Calculated properties

PbSiC2 (R3m), -3% biaxial strain in the (0001) plane; DFT (PBE); mean atomic volume: 14 Å³ per atom
In2GaAlN4 (P1), P1 order with 56% unlike pairs; GFN1-xTB (tight binding); mean atomic volume: 15 Å³ per atom
tetragonal Cd3Pb3S2Se4 (P4mm), (110) in-plane biaxial strain of +1.6%; rev-vdW-DF2; mean atomic volume: 27 Å³ per atom
HgMgSeTe (R3m); RPBE; mean atomic volume: 34 Å³ per atom
CuAu-ordered InGaSb2 (P-4m2); r2SCAN+rVV10+SOC; mean atomic volume: 32 Å³ per atom
rock salt AgCl, (110) in-plane biaxial strain of -3%; vdW-DF; mean atomic volume: 24 Å³ per atom; vs lab value: unstrained AgCl (Fm-3m): volume = 21.33 Å³/atom (diffraction)
rhombohedral intermetallic CoPt2Ni (R-3m); EAM (force field); mean atomic volume: 13 Å³ per atom
cubic cesium gallium oxide (CsGaO2) (Fd-3m), pressure: 5 GPa; DFT (PBEsol); mean atomic volume: 18 Å³ per atom
monoclinic AlAsPSb (Cc); DFT (PBEsol); mean atomic volume: 22 Å³ per atom
Pd3P (Pnma), +1.6% uniaxial strain along [010]; r2SCAN meta-GGA; mean atomic volume: 15 Å³ per atom; vs lab value: unstrained Pd3P (Pnma): volume = 14.35 Å³/atom (diffraction)
PbFe3Mn4O12 (R-3); PBE+U; mean atomic volume: 11 Å³ per atom
trigonal BrI2Rb3 (P-3m1); DFT (PBE); mean atomic volume: 49 Å³ per atom
Co3PtSi4 (R3); GFN1-xTB (tight binding); mean atomic volume: 13 Å³ per atom
monoclinic ordered Ba0.5Sr0.5TiO3 (Pm); MACE-MPA-0 (machine-learned potential); mean atomic volume: 13 Å³ per atom
monoclinic cadmium mercury zinc sulfide (CdHg4ZnS6) (Cm); PET-OMat-S (machine-learned potential); mean atomic volume: 26 Å³ per atom
orthorhombic tantalum tungsten molybdenum phosphide (TaWMoP3) (Amm2), uniaxial strain ε = +2.4% along [100]; PET-MAD-S 1.6 (machine-learned potential); mean atomic volume: 15 Å³ per atom
YIn2GaO6 (P-6m2); MACE-MPA-0 (machine-learned potential); mean atomic volume: 14 Å³ per atom
CsAlO2 (Fd-3m), -1% biaxial strain in the (001) plane; DFT (PBEsol); mean atomic volume: 17 Å³ per atom; vs lab value: unstrained CsAlO2 (Fd-3m): volume = 16.60 Å³/atom (diffraction)
hexagonal tantalum nitride (TaN) (P-62m), (0001) in-plane biaxial strain of -3%; DFT (PBEsol); mean atomic volume: 11 Å³ per atom; vs lab value: unstrained TaN (P-62m): volume = 11.34 Å³/atom (diffraction)
trigonal ordered Ba0.5Ca0.5Sb2O6 (P-31m); MACE-MPA-0 (machine-learned potential); mean atomic volume: 15 Å³ per atom
monoclinic tantalum tungsten molybdenum selenide (TaWMo2Se8) (Cm), uniaxial strain ε = +0.75% along [010]; r2SCAN+rVV10; mean atomic volume: 21 Å³ per atom
B2 CaCd (Pm-3m); DFT-LDA; mean atomic volume: 26 Å³ per atom
NaTl-type CdLi; PET-OMat-S (machine-learned potential); mean atomic volume: 19 Å³ per atom
Sn2HfSiO8 (Cmm2); DFT (PBEsol); mean atomic volume: 11 Å³ per atom